rhombohedral ordered AlAs0.75Sb0.25 (space group R3m) / PBE / calculated energy gap: 0.6 eV
tetragonal NaPbO2 (space group P4/mmm) / PBEsol (remark: doubtful) / lowest ω_opt(Γ) (< 0 if imaginary): 81.04 1/cm
trigonal ordered In0.75Ga0.25Se0.5S0.5 (space group P3m1) / PBE+D3(BJ) / calculated minimum vertical band gap: 0.610 eV
trigonal ordered Cd0.5Zn0.5S0.5Se0.5 (space group P3m1), under biaxial strain of +2% in the (0001) plane, other dimensions fixed / PET-OMat-S (machine-learned potential) / elastic strain energy: 6.843 meV per atom / mean in-plane stress (negative in compression): 2.106 GPa
cubic ordered PbS0.5Se0.5 (space group Fd-3m) / GLLB-SC / CBM effective mass: 0.16 m_e
ZrSe3, 2D form, in-plane strain: -0.8%, biaxial / LDA / work function: 5.3 eV
hexagonal SrO (space group P6_3/mmc), initial space group P63/mmc / PBE+D4 / mean atomic volume: 17 Å3/atom [experimental value: SrO (Fm-3m): volume 17.19 Å³/atom (298 K, diffraction)]
orthorhombic Sn2Au2CuAg (space group Immm) / PBE / density of states within about 0.2 eV of the Fermi energy: 0.360 states/eV per atom
Sc4AlN5 (space group R-3m), +3.6% shear strain between [11-20] and [1-100] / PBE / ⟨d_NN⟩: 2.183 Å / minimum first-shell coordination distance d_min of N: 2.088 Å / longest N–X distance (X = first-shell neighbor): 2.259 Å
Ti3Ni12Al (space group P-6m2) / PBE / mean atomic volume: 12 Å3/atom
monoclinic Cd2PbS3 (space group Cc), uniaxial ε_[010] = -3.6%, ε_⊥ = 0 / PBEsol / σ_uniaxial (tensile > 0): -2.689 GPa
trigonal WTiC (space group P3m1) / r2SCAN / mean atomic volume: 12 Å3/atom